Calculated properties

At the r²SCAN+rVV10 level, MoO3·H2O (Cm, No. 8) shows a formation energy of -1.63 eV/atom. Experiment gives H2MoO4 (P-1) a formation enthalpy of -256.9 kcal/mol (298 K, white form).
At the r2SCAN meta-GGA level, LuNiGa4 (Cmcm, No. 63) shows a formation energy of -0.52 eV/atom.
At the r2SCAN meta-GGA level, BaTe4O12 (Im-3, No. 204) shows a formation energy of -1.12 eV/atom.
According to r²SCAN+rVV10, LiTe (Cmcm, No. 63) has a formation energy of -0.72 eV/atom.
At the r2SCAN meta-GGA level, phosphoryl nitride (C2, No. 5) shows a formation energy of -1.28 eV/atom. As measured, PON (alloy, I-42d) has a formation enthalpy of -371.7 kJ/mol (298 K, high-temperature solution calorimetry in sodium molybdate melt).
At the r²SCAN+U level, rutile FeF2 (P42/mnm) shows a formation energy of -2.54 eV/atom. In the lab, it shows a formation enthalpy of -711.3 kJ/mol, or -2.457 eV/atom (298 K).
According to r2SCAN meta-GGA, LaAl2Si2 (P-3m1, No. 164) has a formation energy of -0.46 eV/atom.
At the r²SCAN+rVV10 level, BiB3SeS5 (P21/c, No. 14) shows a formation energy of -0.41 eV/atom.
At the r2SCAN meta-GGA level, La3NpO8 (C2/c, No. 15) shows a formation energy of -3.42 eV/atom.
At the r2SCAN meta-GGA level, LiBa2(BO3)F2 (Pmc21, No. 26) shows a formation energy of -3.22 eV/atom.
At the r²SCAN+rVV10 level, Dy4O3Cl6 (P-31m, No. 162) shows a formation energy of -3.27 eV/atom.
According to r²SCAN+rVV10, ScBH (R-3m, No. 166) has a formation energy of -0.79 eV/atom.
According to r²SCAN+rVV10, Mg5Hg4Sb (P4/mmm, No. 123) has a formation energy of -0.21 eV/atom.
At the r²SCAN+rVV10 level, CsHfIO6 (P312) shows a formation energy of -1.81 eV/atom.
According to r2SCAN meta-GGA, LaNiH6 (R-3m, No. 166) has a formation energy of -0.31 eV/atom.
At the r2SCAN meta-GGA level, MoCrCoP3 (P63mc, No. 186) shows a formation energy of -0.52 eV/atom.